Ba2OI2 (space group Ibam) by r2SCAN → K<sub>0</sub> 25 GPa
ZnPdTeO6 (space group P-31c) by r2SCAN+rVV10 → formation enthalpy -1.06 eV/atom
CsO<sub>8</sub>P<sub>2</sub>Ta (space group C2/m), (0 0 1) surface by r2SCAN+rVV10 → surface energy 0.34 J m-2
Ag<sub>2</sub>CdSe<sub>4</sub>Si (space group I-42m) by r2SCAN+rVV10 → formation enthalpy -0.41 eV/atom
Cs2HgSiTe4 (space group I-42m) by r2SCAN+rVV10 → K<sub>0</sub> 20 GPa
LaS<sub>3</sub>Sb (space group Pna2<sub>1</sub>) by r2SCAN → ρ<sub>calc</sub> 4.61 g/cm3, ΔE vs. competing phases 51 meV atom⁻¹, cohesive energy (E<sub>coh</sub>) 4.43 eV/atom
ordered SiTe<sub>0.5</sub>Se<sub>0.5</sub> (space group R-3m) by r2SCAN → formation enthalpy 0.23 eV/atom
H<sub>10</sub>N<sub>4</sub>NiO<sub>8</sub>S<sub>2</sub> (space group P-1) by HSE06 → theoretical electronic band gap 5.53 eV
NRhSiSr (space group P4/nmm) by r2SCAN → ρ<sub>calc</sub> 5.73 g/cm3, cohesive energy (E<sub>coh</sub>) 5.35 eV/atom, DOS at E<sub>F</sub> 0.077 per eV per atom
IrO<sub>6</sub>Y<sub>3</sub> (space group R-3) by r2SCAN → shear modulus μ 37 GPa, elastic modulus 99 GPa
BiCaLi (space group F-43m), (1 1 0) surface by r2SCAN → surface energy 0.51 J m-2
AgMnNaTe<sub>2</sub> (space group P3m1) by r2SCAN+rVV10 → mean atomic volume 26.9 Å3/atom
O<sub>2</sub>Ti<sub>5</sub> (space group C2/c) by PBEsol+DMFT at 600 K with a fixed double counting, paramagnetic → theoretical paramagnetic-phase band gap from dynamical mean-field theory 0.0 eV, DMFT mass enhancement 1.21, DMFT Sommerfeld coefficient C<sub>el</sub>/T per formula unit 8.8 mJ/(mol K²), equal-time local moment from DMFT 1.619 μ_B, long-time local moment from DMFT 0.11 μ_B
paraelectric ISSb (space group Pnma) by r2SCAN+rVV10 → shear modulus μ 12 GPa, elastic modulus 31 GPa
N<sub>5</sub>ScTi<sub>4</sub> (space group Immm) by r2SCAN+DMFT at 600 K → magnetic-ion character at the poorer band edge in DMFT, set to 0 if gapless or if a wide band determines the gap 0.00 %
Ga<sub>5</sub>Rh<sub>3</sub>Tb<sub>2</sub> (space group Ibam), (0 1 1) surface by r2SCAN → vacuum work function 4.03 eV
Au<sub>2</sub>In<sub>2</sub>Sr (space group Pnma) by PBEsol → shear modulus μ 20 GPa, elastic modulus 55 GPa
AsGa<sub>2</sub>Rh<sub>5</sub> (space group Pbam) by the RPA on a reaction (on r2SCAN's orbitals) → RPA energy of decomposition with loss of solid Ga 1.52 eV per Ga atom
Al<sub>3</sub>Fe<sub>3</sub>Sn<sub>2</sub> (space group P-1) by r2SCAN → largest atom-resolved magnetic moment 2.22 μ_B, μ<sub>0M</sub> 0.00 T, magnitude of the spin polarization at the Fermi level 0.00 %, min(E<sub>non</sub>-FM) − E<sub>FM</sub> -41 meV per magnetic atom
Nb<sub>4</sub>O<sub>5</sub> (space group Cmmm) by r2SCAN → mean atomic volume 12.3 Å3/atom [experimental value: Nb4O5 (P42/nmc): volume = 11.83 Å³/atom (diffraction)]
AsBiOSr<sub>4</sub> (space group I4mm) by r2SCAN+rVV10 → shear modulus μ 30 GPa, elastic modulus 74 GPa
NbNi4As2 (space group P42/mnm), (211) surface, no spin by r2SCAN → vacuum work function 4.73 eV
AlCaN<sub>3</sub>Si (space group Cc) by diffusion Monte Carlo on cohesion (with LDA's fixed nodes) → DMC atomization energy per atom 5.613 eV/atom
Ba3(BO3)As (space group P63/mmc) by r2SCAN → magnetization M 0.00 μ_B/atom